First-principles data

Formula	Symmetry	Case	Functional	Remark	Mean atomic volume [Å^3/atom]	measured
tetragonal NiMnSb	I-4m2	-	LDA	not the ground state	16	NiMnSb (F-43m): volume = 17.16 Å³/atom (diffraction)
cubic Pt	Fm-3m	-	MS2	-	15	volume = 15.08 Å³/atom (diffraction)
GaB3N2Sb2	P3m1	-	rev-vdW-DF2	-	13	-
Cr2FeCoO6	R3	-	SevenNet-0 (machine-learned potential)	-	10	-
tetragonal K2AgFeH6	P4/mmm	-	PET-OMat-S (machine-learned potential)	-	12	-
tetragonal Ca4Cr6CoO16	I-4m2	-	PBE+U	-	15	-
tetragonal ordered PbSe0.5Te0.5	P4mm	uniaxial strain ε = +0.5% along [001]	GGA-PBEsol	-	31	-
3C-SiC	-	-	GGA-PBEsol	-	10	volume = 10.35 Å³/atom (diffraction)